First-principles data

Calculations on KBiO$_2$ in C2/c, #15 with DFT (r2SCAN) yield a volume of 19 Å³/atom. When it is measured, the volume is 18.92 Å³/atom (diffraction).
With DFT (r2SCAN), we obtain for In$_5$SnSb$_3$Te in P1, #1 a volume of 36 Å³/atom.
With r2SCAN+rVV10, we obtain for cubic MgO$_2$ a volume of 9 Å³/atom.
Calculations on Hf$_4$NbN$_5$ in I4/m, #87 with DFT (r2SCAN) yield a volume of 11 Å³/atom.
Calculations on Ti$_2$Ge in I4/mmm, #139 with r2SCAN+rVV10 yield a volume of 16 Å³/atom.
Calculations on MgRh$_2$Te$_4$ in C2/m, #12 with DFT (r2SCAN) yield a volume of 26 Å³/atom.
Calculations on Ta5Co in Cmmm with DFT (r2SCAN) yield a volume of 17 Å³/atom.
With DFT (r2SCAN), we obtain for MoNiB$_2$ in Pnma, #62 a volume of 9 Å³/atom.
With optB86b-vdW, we obtain for chalcopyrite BeGeAs$_2$ a volume of 20 Å³/atom.
Calculations on GaAlSb2 in R3m with HSE06+D3 yield a volume of 28 Å³/atom.
With DFT (r2SCAN), we obtain for Y$_4$ZnSi$_3$ in Pmm2, #25 a volume of 22 Å³/atom.
With r2SCAN+rVV10, we obtain for In$_{17}$ZrSe$_{27}$ in P1, #1 a volume of 26 Å³/atom.
Calculations on SrRhSn$_4$ in Cmcm, #63 with r2SCAN+rVV10 yield a volume of 25 Å³/atom.
With DFT (r2SCAN), we obtain for InSbSe in Pbam a volume of 32 Å³/atom.
With DFT (r2SCAN), we obtain for Pt$_2$Ge in I4/mmm, #139 a volume of 17 Å³/atom.
With r2SCAN+rVV10, we obtain for Sb(BF$_4$)F$_4$ in Cmcm, #63 a volume of 13 Å³/atom.
With hybrid DFT (HSE06), we obtain for tetragonal LaVO4 in I41/amd a volume of 15 Å³/atom. Experimentally, LaVO4 (P21/c) has a volume of 13.91 Å³/atom (diffraction).
Calculations on WNiP$_2$ in P6$_3$/mmc, #194 with DFT (r2SCAN) yield a volume of 13 Å³/atom.
Calculations on LaCo$_2$B$_2$ in I4/mmm, #139 with DFT (r2SCAN) yield a volume of 13 Å³/atom.
Calculations on Ca$_2$Nd$_2$NiMnO$_8$ in P2$_1$, #4 with DFT (r2SCAN) yield a volume of 12 Å³/atom.
With DFT (r2SCAN), we obtain for Mn3Pt7 in C2/m a volume of 15 Å³/atom.
With DFT (r2SCAN), we obtain for KRh$_4$Ge$_6$ in I$\bar{4}$2m, #121 a volume of 18 Å³/atom.
Calculations on Ni$_{24}$Cu$_{12}$C in R$\bar{3}$, #148 (nonmagnetic calculation) with DFT (r2SCAN) yield a volume of 11 Å³/atom.
With DFT (r2SCAN), we obtain for Zr7GaC8 in Fm-3m (no spin) a volume of 13 Å³/atom.